Calculated properties

CrPt2In (space group P4/mmm), +1.2% biaxial strain parallel to (001) / HSE06 / calculated energy gap: 0.00 eV
In4Al3NAs6 (space group R3m), +3% biaxial strain parallel to (0001) / GAM / calculated energy gap: 0.00 eV
Sr2Ca2Sb2S (space group I4/mmm) / GLLB-SC / calculated energy gap: 2.11 eV
MgHgZn2TeSe3 (space group Cm), (001) in-plane biaxial strain of +3%, no out-of-plane cell relaxation / HSE06 / calculated energy gap: 1.57 eV
Ir7Sn (space group Fm-3m), at the lattice parameters of Ir7Al / HSE06 / calculated energy gap: 0.00 eV
Hf2PtSi2 (space group C2/m), at the lattice parameters of Hf2NiSi2 / HSE06 / calculated energy gap: 0.00 eV
MgCd2HgTe4 (space group P3m1), P3m1 order with 20% unlike pairs / PBEsol (remark: doubtful: two programs disagree under PBEsol) / calculated energy gap: 0.46 eV
spinel CdGa2O4 (space group Fd-3m), at 4 GPa / evGW@r2SCAN / calculated energy gap: 4.14 eV; vs measured: CdGa2O4 (Fd-3m) at ambient pressure: band gap 3.5 eV (powder, diffuse reflectance)
Cu5Al7 (space group Amm2) / HSE12 / calculated energy gap: 0.00 eV
LiFeS2 (space group I-42d) / HSE06 / calculated energy gap: 2.54 eV
Mn3Si (space group Fm-3m) / HSE06 / calculated energy gap: 0.00 eV; vs measured: band gap 0 eV (metallic, no gap)
CsUAuSe3 (space group Cmcm) / PBEsol+SOC (remark: doubtful: so small a gap may close between the k-points) / calculated energy gap: 0.03 eV